Computed values

According to r2SCAN+rVV10, CN4Ru2W3 (P3m1, No. 156) has a density of states within about 0.2 eV of the Fermi energy of 0.350 states/eV per atom, a spin polarization near E_F of -10.91 % and a highest spin moment of any atom of 1.255 μ_B.
According to PBEsol+SOC, FeGaPb (F-43m, No. 216) (remark: not the ground state) has a density of states within about 0.2 eV of the Fermi energy of 1.107 states/eV per atom, a highest spin moment of any atom of 2.171 μ_B and a largest single-atom μ_orb (magnitude) of 0.166 μ_B.
According to r2SCAN meta-GGA, MnFe2Pb3 (Cmmm) has a density of states within about 0.2 eV of the Fermi energy of 0.493 states/eV per atom, a spin polarization near E_F of -10.53 % and a highest spin moment of any atom of 3.779 μ_B.
At the r2SCAN+SOC level, BiCsN (C2/m, No. 12) (biaxially strained by +2% in the (010) plane, cell otherwise fixed) shows a density of states within about 0.2 eV of the Fermi energy of 0.593 states/eV per atom, an elastic strain energy of 2.296 meV atom⁻¹ and an average in-plane stress (tensile positive) of 0.445 GPa.
According to MS0, HfNiSi4 (R-3m) (on the lattice of TiNiSi4) (remark: doubtful: the average over energy may be far from the value at the Fermi level itself, and can even change the other way) has a density of states within about 0.2 eV of the Fermi energy of 0.271 states/eV per atom.
At the rSCAN level, Ti2Mo2Ru (I4/mmm) shows a density of states within about 0.2 eV of the Fermi energy of 0.472 states/eV per atom.
According to rVV10, AgCuTi2 (P4mm, No. 99) has a density of states within about 0.2 eV of the Fermi energy of 0.601 states/eV per atom and a mean Fermi velocity ⟨v_F⟩ of 3.682 10⁵ m/s.
According to r2SCAN+SOC, RuW2 (P4/mmm, No. 123) (same cell size and shape as Ta2Ru) has a density of states within about 0.2 eV of the Fermi energy of 1.294 states/eV per atom.
According to r2SCAN-L, Al2AsP (R-3m, No. 166) (biaxially strained by +2.4% in the (0001) plane, cell otherwise fixed) has a density of states within about 0.2 eV of the Fermi energy of 0.351 states/eV per atom, an elastic strain energy of 12.69 meV atom⁻¹ and an average in-plane stress (tensile positive) of 4.883 GPa.
According to HSE06 hybrid DFT, Al2Au3PdZr2 (P3m1, No. 156) has a density of states within about 0.2 eV of the Fermi energy of 0.344 states/eV per atom.
In experiments on FeO3Sc (R3c), the ordered moment is 3.71 μB (for Fe, 5 K, neutron powder diffraction). At the revTPSS level, FeO3Sc (R-3c, No. 167) shows a density of states within about 0.2 eV of the Fermi energy of 0.597 states/eV per atom, a spin polarization near E_F of -45.40 % and a highest spin moment of any atom of 3.603 μ_B.
According to HSE12, Cu3Sn4 (C2/m) (+1.12% shear strain between [100] and [010]) has a density of states within about 0.2 eV of the Fermi energy of 0.296 states/eV per atom, an elastic strain energy of 0.210 meV atom⁻¹ and a shear stress component of 0.309 GPa.
At the optB86b-vdW level, B2La2NiPdRh4 (I4/mmm, No. 139) shows a density of states within about 0.2 eV of the Fermi energy of 0.181 states/eV per atom.
At the r2SCAN meta-GGA level, AlN5Sb4 (R3m, No. 160) (same cell size and shape as In4AlN5) shows a density of states within about 0.2 eV of the Fermi energy of 0.310 states/eV per atom.
At the rSCAN level, Au2BaGa2 (I4/mmm, No. 139) (+2.25% strain along the [001] axis, no transverse cell relaxation) shows a density of states within about 0.2 eV of the Fermi energy of 0.524 states/eV per atom.
At the rVV10 level, Ti5VNiPd (Pmm2) (+4.5% biaxial strain in the (100) plane) shows a density of states within about 0.2 eV of the Fermi energy of 1.287 states/eV per atom.